ordered Cd₀.₂₅Hg₀.₂₅Zn₀.₅Se (#111), shear strain of +3% between the [110] and [001] directions; r2SCAN; calculated band gap 0.77 eV
In2 S1 Sn1 (#166); HSE06; calculated band gap 0.00 eV
nitrogen (#194), at 1 gigapascals; HSE06+D3; calculated band gap 8.85 eV; vs lab value: N2 (Pa-3): optical gap 8.5 eV (film, 6 K, VUV absorption)
Ca3 Mg1 Te4 (#215); r2SCAN; calculated band gap 3.01 eV
ordered Ga₀.₅Al₀.₅Sb (#160), +2.4% (0001) biaxial strain; LDA; calculated band gap 0.00 eV
Al2 Hg1 (#225); WC; calculated band gap 0.00 eV
Al3 C1 N3 Si1 (#6); RS-DDH; calculated band gap 5.14 eV
K2NiF4-type rubidium tetrachlorocadmate; LDA; calculated band gap 2.90 eV
ordered Mg₀.₂₅Zn₀.₇₅S (#215); HSE06; calculated band gap 3.60 eV; vs lab value: Mg0.25Zn0.75S (alloy, P63mc): band gap 3.95 eV (film, 300 K, optical transmission)
As1 In1 S1 (#11), +2.4% [100] uniaxial strain, lateral dimensions fixed; LDA; calculated band gap 0.00 eV
Ga2Sc3N5 (R3m); optPBE-vdW; calculated band gap 2.14 eV
ordered EuCuSi₀.₅Ge₀.₅ (#187), lattice parameters set to Ca₂Cu₂SiGe values; PBEsol+SOC; calculated band gap 0.00 eV
ordered Cs₀.₅K₀.₅Br₀.₅I₀.₅ (#160), +1% uniaxial strain parallel to [0001]; DD-r²SCANH; calculated band gap 6.52 eV
Hf2SnGeO8 (C222); GW (G₀W₀@PBEsol); calculated band gap 4.82 eV
ordered Zr₀.₅Hf₀.₅V₂ (#216); r²SCAN+rVV10; calculated band gap 0.00 eV
Al2 Cu1 K1 Se4 (#82); r2SCAN; calculated band gap 1.14 eV
ordered BaTeSe₀.₅S₀.₅ (#1), -2.4% (001) biaxial strain; PBEsol (remark: doubtful: the gap is so narrow that the bands may be crossed or inverted); calculated band gap 0.03 eV
Co1 Ta1 (#221), lattice parameters set to VCo values; HSEsol; calculated band gap 0.00 eV
Ag4 As4 Au3 Cu1 (#121); PBEsol; calculated band gap 0.00 eV
Co1 Mo2 (#140), lattice parameters set to Ta₂Co values; HSE06; calculated band gap 0.00 eV
ordered In₀.₅Ga₀.₅AlO₃ (#148), +1% uniaxial strain parallel to [0001]; LDA; calculated band gap 3.02 eV
Cu1 Mo3 Ru2 (#123); LDA; calculated band gap 0.00 eV
Cl1 Cs2 I3 Sr1 (#71), lattice parameters set to Cs₂CaI₃Cl values; DD-RSH-CAM; calculated band gap 6.67 eV
Ta4WC2N3 (P3m1); rSCAN; calculated band gap 0.00 eV
Hf3ZrS8 (P2/m); HSE12; calculated band gap 1.60 eV
Co3 Hf1 In3 Zn3 Zr2 (#44), +1% (001) biaxial strain; PBEsol; calculated band gap 0.00 eV
Al2 Se5 (#87), -1% (001) biaxial strain; r²SCAN+D3(BJ)-ATM; calculated band gap 1.95 eV
ordered PbSe₀.₅Te₀.₅ (#166), -3% (0001) biaxial strain; PBEsol; calculated band gap 0.00 eV; vs lab value: unstrained PbSe0.5Te0.5 (alloy, Fm-3m): band gap 0.3 eV (300 K, optical gap)
Hf1 N3 Ru1 Ti1 (#107); r²SCAN+SOC; calculated band gap 0.00 eV
AlB2P2As (Imm2), at 5 GPa; HSE06; calculated band gap 0.85 eV
Cl1 Cs1 K2 O1 (#127); HSE06; calculated band gap 1.93 eV
PbCu2O3 (Cmmm), on the lattice of BaCu2O3; HSE06; calculated band gap 0.00 eV